Calculated properties

HSE06@PBE run on 2H-aluminum nitride finished: computed energy band gap = 5.39 eV; vs experiment: band gap 6.2 eV (wurtzite, 300 K, direct)
DFT-PBE run on CdSeTeZn (#160), (0001) biaxial strain, ε = +1.6% finished: a-axis length = 4.438 Å, c = 21.13 Å, mass per unit volume = 5.312 g cm⁻³, mean nearest-neighbour (NN) spacing = 2.592 Å, shortest Te–neighbor distance in the first coordination shell = 2.699 Å, distance from Te to its farthest first-shell neighbor = 2.849 Å
DFT-HSE06 run on S6Sn2V (#164), ε_[0001] = +1.5%, uniaxial finished: magnetization M = 0.11 μ_B/atom
DFT-PBEsol run on CoCu2Ni (#156), (0001) biaxial strain, ε = -2.4% finished: magnetization M = 0.45 μ_B/atom
PET-OMat-S (machine-learned potential) run on C5Nb2Ta8 (#12) finished: mean atomic volume = 14.0 Å^3/atom
SCAN run on cubic Na3Sb (#225) finished: mean atomic volume = 25.8 Å^3/atom; vs experiment: Na3Sb (P63/mmc): volume 29.48 Å³/atom (diffraction)
DFT-PBE run on TiTaCSi (R3m) finished: electronic density of states near the Fermi level (within about 0.2 eV) = 0.588 states/eV per atom, average Fermi velocity = 4.360 10⁵ m/s
LAK run on sulfur (#152) (remark: doubtful: it relaxed to a cell whose proportions differ from the given one's by over 8%) finished: lowest optical phonon frequency at Γ (imaginary shown as negative) = 99.83 cm⁻¹
DFT-r2SCAN run on Cu4NaSe3 (#123) finished: computed energy band gap = 0.00 eV
PET-OMat-S (machine-learned potential) run on Pb5Si3 (#160) (remark: without LO-TO splitting) finished: highest-frequency Γ mode without LO–TO splitting = 270 cm⁻¹
DFT-PBEsol run on MoN2Ti (#194) finished: a-axis length = 2.834 Å, c = 11.09 Å, mass per unit volume = 7.403 g cm⁻³, mean nearest-neighbour (NN) spacing = 2.135 Å, shortest Ti–neighbor distance in the first coordination shell = 2.126 Å, distance from Ti to its farthest first-shell neighbor = 2.126 Å
MACE-MPA-0 (machine-learned potential) run on IrMoSe2Te2 (#10) finished: ΔEf = -0.22 eV/atom
DFT-PBE run on AlMo6Si (#200) finished: ΔEf = -0.29 eV/atom
DFT-PBEsol run on double perovskite strontium nickel molybdate (#87), ε_[100] = +3%, uniaxial (remark: doubtful) finished: electron effective mass m* = 0.66 m_0
Stillinger-Weber (force field) run on Cd3Se4Zn (#8), (010) biaxial strain, ε = -2% finished: energy relative to the unstrained structure = 7.456 meV atom⁻¹, average in-plane stress (tensile positive) = -2.286 GPa
optB86b-vdW run on rock-salt vanadium carbide (#225) finished: mean atomic volume = 8.9 Å^3/atom; vs experiment: volume 9.14 Å³/atom (diffraction)
DFT-PBE run on AlInPSb (#25), shear strain of +3% between the [010] and [100] directions finished: computed energy band gap = 0.20 eV
DFT-PBE run on CuAu-I-type AsGa2Sb, ε_[001] = +4.5%, uniaxial finished: energy relative to the unstrained structure = 10.13 meV atom⁻¹
DFT-PBEsol run on BiSb3Se3Te3, free-standing 2D crystal, uniaxial ΔL/L0 = +3% along the in-plane direction orthogonal to a shortest lattice vector finished: energy relative to the unstrained structure = 4.471 meV atom⁻¹, uniaxial membrane stress (negative in compression) = 1.579 N/m
PET-OMat-S (machine-learned potential) run on IrNbPtTa5 (#25) (remark: without LO-TO splitting) finished: highest-frequency Γ mode without LO–TO splitting = 281 cm⁻¹
DFT-r2SCAN run on Ge7Mo4Si (#6), (001) biaxial strain, ε = +4.5% finished: computed energy band gap = 0.00 eV
DFT (LDA) run on rock-salt thallium(I) iodide, (001) biaxial strain, ε = -0.5% finished: computed minimum vertical band gap = 1.979 eV; vs experiment: unstrained TlI (Cmcm): band gap 2.8 eV
r2SCANh run on BiO6Sn2Ta (#25) finished: computed minimum vertical band gap = 2.595 eV
revTPSS run on BeP2SY2 (#187) finished: electron effective mass m* = 0.57 m_0